{"compound": "rhombohedral Ca₂Hf₇O₁₆", "space_group": "R3̄, No. 148", "method": "HSE06 hybrid DFT", "computed band gap [eV]": 6.00}
{"compound": "orthorhombic F₄₈Fe₁₅MnRb₁₆", "space_group": "Fmmm, No. 69", "method": "HSE06 hybrid DFT", "computed band gap [eV]": 4.00}
{"compound": "Rb2NaSmF6", "space_group": "Fm-3m", "method": "GW (G₀W₀@r2SCAN)", "remark": "4f levels left out", "computed band gap [eV]": 10.88}
{"compound": "cubic CdCr₄MnS₈", "space_group": "F4̄3m, No. 216", "method": "HSE06 hybrid DFT", "computed band gap [eV]": 1.97}
{"compound": "tetragonal Ag₂MgSe₄Si", "space_group": "I4̄, No. 82", "method": "HSE06 hybrid DFT", "computed band gap [eV]": 2.15}
{"compound": "arsenopyrite-type RuSSb", "method": "an optimally tuned hybrid with spin-orbit coupling", "computed band gap [eV]": 1.20}
{"compound": "hexagonal Mo₂SeTe₃", "space_group": "P6̄m2, No. 187", "method": "r2SCAN+rVV10", "computed band gap [eV]": 0.31}
{"compound": "Mg5CdS6", "space_group": "C2/m", "method": "evGW0", "computed band gap [eV]": 3.88}
{"compound": "CuSbS3", "space_group": "P21/c", "method": "HSE06 hybrid DFT", "computed band gap [eV]": 1.72}
{"compound": "hexagonal Cd₂O₈Ti₃", "space_group": "P6₃mc, No. 186", "method": "r2SCAN meta-GGA", "computed band gap [eV]": 2.69}
{"compound": "tetragonal Bi₂OS₂", "space_group": "P4/nmm, No. 129", "method": "HSE06 hybrid DFT", "computed band gap [eV]": 1.31, "measured": "band gap 0.99 eV (tetragonal layered, CeOBiS2 type, powder, diffuse reflectance)"}
{"compound": "Ca(SH)Br", "space_group": "P63mc", "method": "HSE06 hybrid DFT", "computed band gap [eV]": 5.34}